Computed values

r2SCAN predicts that trigonal Ag2PbS2 (space group P-3m1, no. 164) has an E_f of -0.32 eV atom⁻¹.
r2SCAN0 predicts that CaZnF4 (space group I41/a) has an E_f of -3.52 eV atom⁻¹.
r2SCAN predicts that orthorhombic PtCuGa (space group Pnma, no. 62) has an E_f of -0.44 eV atom⁻¹.
Experimentally, Cs2WBr6 (Fm-3m) has a formation enthalpy of -1132 kJ/mol (single crystal, 298 K). PBE gives vacancy-ordered double perovskite Cs2WBr6 an E_f of -1.12 eV atom⁻¹.
r2SCAN predicts that LaOs2Al2B (space group P4/mmm) has an E_f of -0.59 eV atom⁻¹.
r2SCAN+rVV10 predicts that trigonal Mg4ZnS5 (space group P3m1, no. 156) has an E_f of -1.49 eV atom⁻¹.
When VF3 (R-3c) is measured, the formation enthalpy is -1297 kJ/mol (298.15 K). r2SCAN+U predicts that orthorhombic VF3 (space group Cmcm, no. 63) has an E_f of -3.19 eV atom⁻¹.
r2SCAN+U+rVV10 gives double perovskite Cs2NaFeCl6 an E_f of -1.85 eV atom⁻¹.
rev-vdW-DF2 gives rhombohedral SnP2Se6 (space group R3, no. 146) an E_f of -0.14 eV atom⁻¹.
r2SCAN gives hexagonal Zr2AgAl3 (space group P63/mmc, no. 194) an E_f of -0.51 eV atom⁻¹.
r2SCAN gives orthorhombic NaFeS2 (space group Pbca, no. 61) an E_f of -0.91 eV atom⁻¹.
r2SCAN gives orthorhombic KMgCl3 (space group Pnma, no. 62) an E_f of -2.21 eV atom⁻¹.
r2SCAN gives Th6MgZnC2 (space group Fm-3m) an E_f of -0.17 eV atom⁻¹.
PBE gives rhombohedral Ta3Nb3Sn2 (space group R32, no. 155) an E_f of -0.10 eV atom⁻¹.
r2SCAN predicts that orthorhombic KMn3AsTe2 (space group Immm, no. 71) has an E_f of -0.72 eV atom⁻¹.
r2SCAN+rVV10 gives LaPd5Au2 (space group P4/mmm) an E_f of -0.43 eV atom⁻¹.
HSE06 gives orthorhombic Ba2Lu2O5 (space group Ima2, no. 46) an E_f of -3.17 eV atom⁻¹.
r2SCAN+rVV10 gives tetragonal Rb2SnBr5Cl (space group I4mm, no. 107) an E_f of -1.47 eV atom⁻¹.
r2SCAN+U+rVV10 gives orthorhombic NaMnSiO4 (space group Pnma, no. 62) an E_f of -2.50 eV atom⁻¹.
r2SCAN predicts that monoclinic LiCaNiF6 (space group C2/c, no. 15) has an E_f of -3.00 eV atom⁻¹.
r2SCAN predicts that CeFe6Pd9 (space group R-3m) has an E_f of -0.22 eV atom⁻¹.
r2SCAN gives cubic La3Rh3As4 (space group I-43d, no. 220) an E_f of -1.03 eV atom⁻¹.
r2SCAN predicts that monoclinic Li3AsF6 (space group C2/m, no. 12) has an E_f of -2.76 eV atom⁻¹.
HSEsol gives Ba2HgWO6 (space group C2) an E_f of -2.25 eV atom⁻¹.
r2SCAN gives tetragonal Mn4PdAu (space group P4/mmm, no. 123) an E_f of -0.34 eV atom⁻¹.
r2SCAN+D4 gives triclinic La(OH)3·H2O (space group P1, no. 1) an E_f of -1.74 eV atom⁻¹.
rev-vdW-DF2 predicts that tetragonal Bi2OS2 (space group P4/nmm, no. 129) has an E_f of -0.75 eV atom⁻¹.
r2SCAN+U+rVV10 predicts that tetragonal Mn4NI5 (space group I-4, no. 82) has an E_f of -0.61 eV atom⁻¹.
r2SCAN gives monoclinic LuSbO4 (space group P2/c, no. 13) an E_f of -2.58 eV atom⁻¹.
r2SCAN gives orthorhombic ZrTiNi (space group Cmcm, no. 63) an E_f of -0.30 eV atom⁻¹.
When SrSiO3 (C2/c) is measured, the formation enthalpy is -1633 kJ/mol (298 K, Kubaschewski's thermochemical tables). r2SCAN gives orthorhombic SrSiO3 (space group Pna21, no. 33) an E_f of -3.22 eV atom⁻¹.
As measured, MnF3 (C2/c) has a formation enthalpy of -1071.1 kJ/mol (298 K). r2SCAN+U predicts that monoclinic MnF3 (space group C2/c, no. 15) has an E_f of -2.77 eV atom⁻¹.